Compound	Symmetry	Case	Theory	Remark	Result	expt.
Ru3Sb	Pm-3m	-	PBEsol	-	softest optical mode frequency at q = 0 (negative if unstable) 76.00 cm-1	-
YFeSi	P4/nmm	-	RPBE	-	mean density of states in a window of roughly ±0.2 eV centred on EF 0.899 states/eV per atom	-
HfZrTi₂NbN₅	Imm2, #44	uniaxial [010] strain of +2%, laterally clamped	r²SCAN	-	average nearest-neighbor distance 2.181 angstrom; minimum first-shell coordination distance d_min of Hf 2.172 angstrom; first-shell Hf bond distance (max.) 2.256 angstrom	-
ZrSiC2	P3m1	-	PBE	doubtful: the cell is unstable against strain in DFT	Hill shear modulus 31.32 GPa; VRH-averaged elastic modulus E 88.15 GPa; second-order elastic constant C11 270.5 GPa; second-order elastic constant C12 90.13 GPa; second-order elastic constant C13 96.83 GPa; second-order elastic constant C33 322.6 GPa	-
NbWSi4	Amm2	+2.4% biaxial strain in the (010) plane	PBEsol	-	average volume per atom 14.4 Å3/atom	-
ordered Ge₀.₂₅Si₀.₇₅O₂	P2/m, #10	lattice parameters set to SnSi₃O₈ values	PBE	-	electron effective mass m* 0.35 m0	-
Zr₄VC₅	R3̄m, #166	+1.5% (0001) biaxial strain	PBEsol	-	computed E_gap 0.00 eV	-
RhAl₃	Pm3̄m, #221	-	PBEsol	-	softest optical mode frequency at q = 0 (negative if unstable) 138.2 cm-1	-
Na₃Cu₅O₄	Cm, #8	-1.6% (001) biaxial strain	PBE	-	average volume per atom 14.2 Å3/atom	-
Nb₃VC₂N₂	Cm, #8	ε_[001] = -1%, uniaxial	PBEsol	-	average volume per atom 10.4 Å3/atom	-
HfSSe	P6₃mc, #186	-	LDA	doubtful	mean density of states in a window of roughly ±0.2 eV centred on EF 0.139 states/eV per atom	-
WMoCo2Al4	Pmm2	+1% biaxial strain in the (001) plane, other dimensions held	PBE	not the ground state	average nearest-neighbor distance 2.604 angstrom; minimum first-shell coordination distance d_min of Co 2.570 angstrom; first-shell Co bond distance (max.) 2.952 angstrom	-
ordered Ba₀.₅Sr₀.₅TaO₃	P4/mmm, #123	ε_[100] = +1.6%, uniaxial	PBEsol	-	length of lattice vector c 8.073 angstrom; crystallographic density Dx 8.447 g cm⁻³; average nearest-neighbor distance 2.188 angstrom; minimum first-shell coordination distance d_min of Ta 1.994 angstrom; first-shell Ta bond distance (max.) 2.059 angstrom; avg. transverse strain εT -0.372 %	-
Ga₂AlAs₂Sb	Cm, #8	uniaxial [001] strain of -2.25%, laterally clamped	PBE	-	energy relative to the unstrained structure 4.242 meV/atom; σ (uniaxial, tension positive) -2.127 GPa	-
Fe3NiB2	Cmcm	-1% biaxial strain in the (001) plane	r²SCAN	-	a-axis length 7.038 angstrom; b lattice parameter 7.193 angstrom; length of lattice vector c 4.222 angstrom; crystallographic density Dx 7.703 g cm⁻³; average nearest-neighbor distance 2.130 angstrom; minimum first-shell coordination distance d_min of Fe 2.155 angstrom	-
ordered RuCo₂In₀.₅Al₀.₅	R3̄m, #166	-	WC	-	net magnetization 1.08 μ_B/atom	-
TaNb₂P₃	Immm, #71	-	PBEsol	-	average volume per atom 15.8 Å3/atom	-
Zn6SSe3Te2	P3m1	at 1.5 GPa	PW91	-	average volume per atom 24.2 Å3/atom	-
CsBa₂PCl₂	P6̄m2, #187	-	PBE0	-	computed smallest direct gap 2.586 eV	-
Ba₂PbGeF₁₂	C2/m, #12	-	PW91	-	E_form -2.98 eV/atom	-
La₂PbZrO₆	R3̄, #148	-	SevenNet-0 (machine-learned potential)	-	E_form -2.90 eV/atom	-
PtMo₃Se₅Te₃	P3m1, #156	-	rev-vdW-DF2	-	crystallographic density Dx 7.829 g cm⁻³; average nearest-neighbor distance 2.600 angstrom; a-axis length 3.410 angstrom; length of lattice vector c 26.55 angstrom; ⟨dNN⟩ (Pt site, 6-fold coordination) 2.656 angstrom	-
caesium silver indium bromide	P4/mmm, #123	-	optB88-vdW	-	E_form -1.64 eV/atom	-
ordered SnS₀.₅Se₀.₅	Imma, #74	-	revPBE	-	average volume per atom 27.0 Å3/atom	-
nickel disilicide	Fm3̄m, #225	-	LDA	without LO-TO splitting	maximum zone-center phonon frequency (no LO-TO splitting) 334 cm-1	-
Cr₂F₃Cl₃	-	isolated sheet, uniaxially strained in-plane by +0.8%, normal to a shortest lattice vector	MACE-MPA-0 (machine-learned potential)	-	energy relative to the unstrained structure 0.304 meV/atom; σ2D (uniaxial, tensile positive) 0.334 N/m	-
Y₂Sc₂Al₃N₇	R3̄m, #166	+1.2% (0001) biaxial strain	PBE	-	average volume per atom 11.3 Å3/atom	-
ordered Ta₀.₅Nb₀.₅C	P6̄, #174	-3% (101̄0) biaxial strain	LAK	-	mean density of states in a window of roughly ±0.4 eV centred on EF 0.484 states/eV per atom	-
Ge₃HfO₈	Immm, #71	-	PBE	-	average volume per atom 10.6 Å3/atom	-
Li2VTe2	P-4m2	-	rSCAN	doubtful: it includes the strain energy of another functional's geometry	E_form -0.76 eV/atom	-
Cu2GaAl2	P3m1	at 2 GPa	PBEsol	-	average volume per atom 14.2 Å3/atom	-
alpha-stannous selenide	Pnma, #62	-0.8% (100) biaxial strain	PBE0@PBE	-	computed smallest direct gap 1.644 eV	unstrained SnSe (orthorhombic (GeS-type, Pnma)): smallest direct gap 1.07 eV (single crystal, 20 K, photoreflectance)